The (11-20) facet of rhombohedral ordered LiCl0.5I0.5 (R-3m, #166) (d_slab = 8.0 Å) was studied in HSE06, where its ionization energy equals 6.7 eV.

The (010) facet of monoclinic InGa5P6 (Cm, #8) (d_slab = 11.7 Å) was studied in GGA-PBEsol, where its ionization energy equals 5.3 eV.

A freestanding sheet of monoclinic ZrSnS4 (P2/m, #10) (3 ML) was studied in PBE+D3(BJ), where its ionization energy equals 6.5 eV.

Within HSE06@PBE, the (100) facet of orthorhombic ordered GaP0.8Sb0.2 (Imm2, #44) (d_slab = 4.0 Å) is found to have an ionization energy of 5.9 eV.

Within r²SCAN, the (10-10) facet of wurtzite gallium nitride (d_slab = 5.5 Å) is found to have an ionization energy of 6.0 eV. When GaN (P63mc) is measured, the ionisation energy is 7.5 eV (p-type; sum of electron affinity and band gap).

The (110) surface of LiGaO2 (P4/mmm) (4.2 Å film) was studied in RPBE+D3, where its ionization energy equals 5.7 eV.

Within vdW-DF, a freestanding sheet of hexagonal ZrS2 (zirconium disulfide) (P63/mmc, #194) (1L) is found to have an ionization energy of 6.9 eV. In the lab, ZrS2 (P-3m1) shows an ionisation energy of 6.9 eV (single crystal, (001) face, photoemission threshold).

The (010) facet of monoclinic GeSe2O6 (P21/c, #14) (d_slab = 7.0 Å) was studied in GGA-PBE, where its ionization energy equals 7.5 eV.

Within HSE06, the (100) facet of rutile titanium dioxide (d_slab = 13.9 Å) is found to have an ionization energy of 8.6 eV. When TiO2 (P42/mnm) is measured, the ionisation energy is 8 eV ((110) face).

Within GGA-PBEsol, the (010) facet of monoclinic Sc2TiSiO7 (Cm, #8) (d_slab = 13.0 Å) is found to have an ionization energy of 6.3 eV.

The (010) surface of HfZrO4 (Pc) (15.7 Å film) was studied in r²SCAN, where its ionization energy equals 7.6 eV.

V_Te^× (next to 3 Al) in a sheet of InGa2Al3Te6 (supercell of 36 atoms) was studied in LDA (remark: doubtful), where its ionization energy equals 5.2 eV.

Within r2SCAN+D3(BJ), a freestanding sheet of GaTe (gallium telluride) is found to have an ionization energy of 5.2 eV.

Within HSE06, a freestanding sheet of Bi2TeSSe (remark: doubtful) is found to have an ionization energy of 6.4 eV.

The (11-20) facet of rhombohedral B2NP (R3m, #160) (d_slab = 10.2 Å) was studied in HSEsol (remark: doubtful: the step to a band edge, which was taken from another method's bands, may not hold here), where its ionization energy equals 5.2 eV.

Within PBE+D3(BJ), a freestanding sheet of monoclinic VPt2Se6 (C2/m, #12) (2 ML) (remark: doubtful: the cells may differ in a second way, such as a distortion that only some of them made, so their differences needn't come from the stated change) is found to have an ionization energy of 4.9 eV.

Within HSE06, the (11-20) facet of hexagonal CaCdAsBr (P-6m2, #187) (d_slab = 4.8 Å) is found to have an ionization energy of 5.3 eV.

The (11-20) surface of SrCdF4 (R-3m) (5.9 Å film) was studied in LDA, where its ionization energy equals 6.6 eV.

Within HSE06, a sheet of rucklidgeite (PbBi2Te4) (R-3m) (1 layer) is found to have an ionization energy of 5.7 eV.

V_S^× (next to 1 Bi and 2 Sb) in a sheet of BiSb3S3Te3 (supercell of 20 atoms) was studied in HSE06@PBE (remark: doubtful), where its ionization energy equals 4.2 eV.

The (100) facet of R-niobium(V) oxide (d_slab = 6.4 Å) was studied in LDA, where its ionization energy equals 6.1 eV. Measurements on Nb2O5 (phase not stated) find an ionisation energy of 7.79 eV.

Within LDA, a freestanding sheet of monoclinic ordered Sn0.5Ge0.5Se0.5Te0.5 (P21/m, #11) (1L) (remark: doubtful) is found to have an ionization energy of 4.5 eV.

A thin film exposing the (010) face of Ga2Se3 (gallium(III) selenide) (approximately 12 Å thick) was studied in WC, where its ionization energy equals 5.2 eV.

Within HSE06@PBE, a sheet of W2MoS3Se3 (Cm) (1 layer) (remark: doubtful) is found to have an ionization energy of 5.7 eV.